Simulation summary

Q: What does SCAN give for a neutral vacancy on the Se sublattice (next to 1 Ga and 3 Rh) in a sheet of RhGaSe₃ (20-atom supercell, elemental reference states) (remark: doubtful: it includes the strain energy of another functional's geometry)?
A: The defect formation enthalpy ΔH_f is 2.58 eV.

Task: estimate the r²SCAN result for the (110) surface of BaSr3Cu2 [C2/m] (4.2 Å film).
Answer: E_surf 0.51 J/m^2

Q: What does rVV10 give for a substitutional Ge impurity at the Sn site (site 2 of 2) in triclinic Ti₂Sn₃Se₁₀ [P-1, No. 2] (sublattice concentration 1/6)?
A: The ΔE_sub is 0.49 eV.

Q: What does MS-PBEl give for a (100)-oriented surface of orthorhombic Fe₃Ir [Pmmn, No. 59] (4.0 Å thick film)?
A: The work function Φ is 4.85 eV.

Q: What does LDA give for a (0001)-oriented surface of rhombohedral NiSnSb [R-3m, No. 166] (7.0 Å thick film)?
A: The E_surf is 0.57 J/m^2.

Task: estimate the PBEsol result for a substitutional Sn impurity at the Si site (6-fold site) in trigonal Zr₁₀Si₇ [P-31m, No. 162] (sublattice concentration 1/21).
Answer: electronic density of states near the Fermi level (within about 0.4 eV) 0.618 states/eV per atom

Task: estimate the r²SCAN result for monoclinic NaZr₃O₆ [Cm, No. 8].
Answer: electronic density of states near the Fermi level (within about 0.4 eV) 0.334 states/eV per atom

Task: estimate the PET-OMat-S (machine-learned potential) result for triclinic CuAg₃Zn₂Sn₂S₈ [P1, No. 1].
Answer: atomic volume 22.8 Å^3/atom

Q: What does HSE06 give for the (100) surface of Zr3GeO [Cmcm] (3.5 Å film)?
A: The calculated band-gap energy is 0.00 eV.

Task: estimate the MACE-MPA-0 (machine-learned potential) result for monoclinic BaTa₂O₆ [C2/m, No. 12].
Answer: atomic volume 16.1 Å^3/atom

Q: What does r²SCAN+SOC give for a substitutional Ca impurity at the Nb site in Nb₂AlC MAX phase [P6₃/mmc, No. 194] (sublattice concentration 1/16)?
A: The ΔE_sub is 2.17 eV.

Q: What does r²SCAN+rVV10 give for a (010)-oriented surface of orthorhombic Nb₈Ge [Fmmm, No. 69] (9.7 Å thick film)?
A: The work function Φ is 4.11 eV.

Task: estimate the r²SCAN result for a substitutional Hf impurity at the Ti site (next to 4 Co, 4 Mo and 6 Ti) in tetragonal Ti₄MoCo₃ [P4/mmm, No. 123] (sublattice concentration 1/16).
Answer: ΔE_sub 0.40 eV

Q: What does r²SCAN give for a (010) thin film of BeHg₄Te₅ (≈9-Å-thick layer, indices in the ordered crystal's lattice basis)?
A: The calculated band-gap energy is 1.16 eV.

Task: estimate the PET-OMat-S (machine-learned potential) result for orthorhombic Au₆InSn₃ [Cmc2₁, No. 36].
Answer: polycrystalline shear modulus in the Voigt-Reuss-Hill approximation 10.83 GPa, Hill-averaged Young's modulus 30.90 GPa, ν (Hill average) 0.426, longitudinal acoustic velocity (polycrystalline average) 2.592 km/s, S-wave velocity of the polycrystalline material 0.930 km/s and θ_D from elastic constants 112.4 K

Q: What does HSE06 give for a neutral Sn-on-Br antisite (next to 2 Sn) in orthorhombic KSnBr₃ [Cmcm, No. 63] (simulation box of 30 atoms)?
A: The calculated largest spacing between adjacent energy levels near the Fermi level is 0.649 eV, the calculated ε(lowest unoccupied) − ε(highest occupied) is 0.566 eV, the cell spin magnetic moment is 1 μ_B and the largest single-site spin moment (m_max) is 0.216 μ_B.

Task: estimate the LDA result for InGa3N4 [P-4m2].
Answer: calculated largest spacing between adjacent energy levels near the Fermi level 0.900 eV and calculated ε(lowest unoccupied) − ε(highest occupied) 0.900 eV
In experiments on InGa3N4 (alloy, P63mc), the band gap is 2.55 eV (film, 105 nm, 295 K, optical transmission).

Task: estimate the vdW-DF3-opt1 result for a (001)-oriented surface of monoclinic Cu₆Zn₅Ge [P2/m, No. 10] (12.7 Å thick film) (remark: doubtful: it includes the strain energy of another functional's geometry).
Answer: E_surf 1.28 J/m^2

Task: estimate the HSE06 result for orthorhombic AuAl [Cmcm, No. 63].
Answer: electronic density of states near the Fermi level (within about 0.4 eV) 0.214 states/eV per atom

Task: estimate the r²SCAN result for a (010)-oriented surface of rhombohedral NaAgF₂ [R-3m, No. 166] (9.8 Å thick film).
Answer: calculated smallest valence-to-conduction band gap at the same k-point 2.456 eV

Q: What does MGGAC give for a substitutional Hg impurity at the Ga site (5-fold site) in orthorhombic ordered LaRh₂Ga₁.₅Al₀.₅ [C222, No. 21] (sublattice concentration 1/9)?
A: The electronic density of states near the Fermi level (within about 0.4 eV) is 0.528 states/eV per atom.

Task: estimate the BEEF-vdW result for a neutral Al-on-La antisite in cubic La₃AlO [Pm-3m, No. 221] (40-atom supercell, elemental reference states) (remark: doubtful).
Answer: defect formation enthalpy ΔH_f 1.80 eV

Q: What does vdW-DF3-opt1 give for a neutral C-on-Cr antisite (site 2 of 2) in MoCrC2 [P-3m1] (32-atom cell)?
A: The electronic density of states near the Fermi level (within about 0.4 eV) is 0.491 states/eV per atom.

Task: estimate the PET-OMAD-S (machine-learned potential) result for a neutral Sc vacancy in ScAgZn2 [F-43m] (32-atom cell, from the pure elements).
Answer: defect formation enthalpy ΔH_f 1.00 eV

Task: estimate the EAM (force field) result for orthorhombic Ag₄Cu₃Pd₃ [Cmmm, No. 65] (remark: doubtful: the cell and its end members may not have kept one structure).
Answer: energy relative to the composition-weighted average of Ag₂Cu₃ and Ag₂Pd₃ in their I4/mmm forms -4.617 meV/atom

Task: estimate the PBEsol result for a (001) film of AuSn4 (about 10 Å thick, with In for the outermost Sn).
Answer: electronic density of states near the Fermi level (within about 0.2 eV) 0.523 states/eV per atom

Task: estimate the r²SCAN result for the (11-20) surface of Hf2CSb [P63/mmc] (8.4 Å film).
Answer: electronic density of states near the Fermi level (within about 0.2 eV) 0.354 states/eV per atom

Task: estimate the r²SCAN result for a substitutional Fe impurity at the Mn site in orthorhombic MnB [Cmcm, No. 63] (sublattice concentration 1/12).
Answer: ΔE_sub 0.27 eV

Q: What does r²SCAN give for Co2NiGa3 [P4/mmm]?
A: The electronic density of states near the Fermi level (within about 0.4 eV) is 0.500 states/eV per atom.

Task: estimate the PBEsol+D3 result for a neutral vacancy on the Se sublattice in a sheet of InSbSeTe₂ (simulation box of 35 atoms) (remark: doubtful).
Answer: EA 4.46 eV

Q: What does TASK give for the (100) surface of MgTe [P42/mnm] (3.9 Å film)?
A: The EA is 0.98 eV.

Q: What does LDA give for triclinic ZnN₆ [P1, No. 1]?
A: The calculated largest spacing between adjacent energy levels near the Fermi level is 3.564 eV and the calculated ε(lowest unoccupied) − ε(highest occupied) is 3.564 eV.